{"compound": "AgIrTeO6", "space_group": "P-31c", "method": "r2SCAN", "average phonon frequency of the Ag atoms [cm-1]": 97, "average phonon frequency of the Ir atoms [cm-1]": 185, "average phonon frequency of the Te atoms [cm-1]": 217, "average phonon frequency of the O atoms [cm-1]": 435}
{"compound": "Bi2OSr4", "space_group": "I4/mmm", "system": "electrons", "method": "HSE06 with spin–orbit coupling", "(S²σ/τ)_max at T = 300 K [×10¹⁰ W/(m K² s)]": 3.9, "(S²σ/τ)_max at T = 600 K [×10¹⁰ W/(m K² s)]": 15, "(S²σ/τ)_max at T = 900 K [×10¹⁰ W/(m K² s)]": 29}
{"compound": "La5GaTe8", "space_group": "I-4", "method": "HSE06", "optical permittivity ε_opt": 10.9, "real part of the refractive index": 3.30, "birefringence": 0.062, "reflectance in the transparent region below the gap": 0.286, "electronic polarizability [Å³ per formula unit]": 82.6}
{"compound": "MoS3SeW", "space_group": "P3m1", "method": "r2SCAN+rVV10 and r2SCAN", "remark": "signs depend on the cell's orientation", "piezoelectric polarisation per unit strain, e15 [C/m²]": 0.00, "piezoelectric polarisation per unit strain, e22 [C/m²]": 0.00, "piezoelectric polarisation per unit strain, e31 [C/m²]": 0.00, "piezoelectric polarisation per unit strain, e33 [C/m²]": 0.00}
{"compound": "Br6HgTl4", "space_group": "P4/mnc", "method": "r2SCAN+rVV10", "F_vib including zero-point energy at 50 K [meV atom⁻¹]": 9, "F_vib including zero-point energy at 100 K [meV atom⁻¹]": -3, "F_vib including zero-point energy at 200 K [meV atom⁻¹]": -45, "F_vib including zero-point energy at 298 K [meV atom⁻¹]": -98, "F_vib including zero-point energy at 600 K [meV atom⁻¹]": -307, "F_vib including zero-point energy at 1000 K [meV atom⁻¹]": -643}
{"compound": "K4P2Zn", "space_group": "R-3m", "system": "electrons", "method": "r2SCAN with spin–orbit coupling", "Seebeck coefficient α for a doping density of 1e+18/cm³ at 300 K [μV K⁻¹]": -340, "Seebeck coefficient α for a doping density of 1e+19/cm³ at 300 K [μV K⁻¹]": -158, "Seebeck coefficient α for a doping density of 1e+20/cm³ at 300 K [μV K⁻¹]": -44}
{"compound": "Ni3N", "space_group": "P6322", "method": "r2SCAN", "average linear thermal expansion coefficient at 100 K [10⁻⁶/K]": 5.0, "average linear thermal expansion coefficient at 200 K [10⁻⁶/K]": 8.3, "average linear thermal expansion coefficient at 300 K [10⁻⁶/K]": 9.7, "average linear thermal expansion coefficient at 400 K [10⁻⁶/K]": 10.5, "average linear thermal expansion coefficient at 500 K [10⁻⁶/K]": 10.9, "average linear thermal expansion coefficient at 700 K [10⁻⁶/K]": 11.3, "measured": "Ni3N (hexagonal, P6322): linear thermal expansion coefficient = 13 10⁻⁶/K"}
{"compound": "lanthanum tantalate", "space_group": "Pbca", "method": "r2SCAN", "remark": "has imaginary modes; without LO-TO splitting", "maximum zone-center phonon frequency (no LO-TO splitting) [cm-1]": 914, "measured": "LaTaO4 (P21/c): highest zone-centre phonon = 832 cm⁻¹ (polycrystal, 97.5% dense, infrared reflectivity fit)"}
{"compound": "AlTi4N3", "space_group": "P63/mmc", "system": "at 600 K", "method": "r2SCAN", "cubic anharmonic force as a percentage of the harmonic force at classical thermal displacements": 18, "100 × τ_4ph⁻¹/τ_total⁻¹ for heat-carrying modes": 10, "percentage contribution of tunneling to thermal conductivity": 3}
{"compound": "β-vanadium pentoxide", "system": "O 1s core level", "method": "HSE06", "EB referred to the valence-band maximum (VBM) [eV]": 526.46}
{"compound": "BaCu2Se2", "space_group": "I4/mmm", "method": "HSE06 with spin–orbit coupling", "undoped a-axis Seebeck coefficient at 600 K [μV K⁻¹]": -751, "undoped a-axis Seebeck coefficient at 900 K [μV K⁻¹]": -494, "intrinsic Seebeck coefficient along the c axis at 600 K [μV K⁻¹]": 1100, "intrinsic Seebeck coefficient along the c axis at 900 K [μV K⁻¹]": 802}
{"compound": "hexagonal MnO3Sc", "method": "r2SCAN+U and HSE06", "optical permittivity ε_opt": 4.79, "ε0 − ε∞": 10.9, "real part of the refractive index": 2.19, "birefringence": 0.140, "reflectance in the transparent region below the gap": 0.139, "electronic polarizability [Å³ per formula unit]": 7.33}
{"compound": "BaZn2Si2O7", "space_group": "Cmcm", "method": "r2SCAN", "static relative permittivity": 8.9}
{"compound": "calcite-type vanadium borate", "space_group": "R-3c", "method": "r2SCAN+U", "local magnetic moment on V [μ_B]": 1.61}
{"compound": "Ba2SSe", "space_group": "R-3m", "system": "holes", "method": "r2SCAN with spin–orbit coupling", "Seebeck coefficient α for a doping density of 1e+18/cm³ at 600 K [μV K⁻¹]": 699, "Seebeck coefficient α for a doping density of 1e+19/cm³ at 600 K [μV K⁻¹]": 502, "Seebeck coefficient α for a doping density of 1e+20/cm³ at 600 K [μV K⁻¹]": 312, "Seebeck coefficient α for a doping density of 1e+21/cm³ at 600 K [μV K⁻¹]": 156}
{"compound": "sodium pyrosulfate", "space_group": "P-1", "system": "holes", "method": "r2SCAN with spin–orbit coupling", "remark": "The holes are so heavy that they may hop rather than move in bands, which the calculation assumes", "(S²σ/τ)_max at T = 300 K [×10¹⁰ W/(m K² s)]": 4.6, "(S²σ/τ)_max at T = 600 K [×10¹⁰ W/(m K² s)]": 4.4, "(S²σ/τ)_max at T = 900 K [×10¹⁰ W/(m K² s)]": 3.9}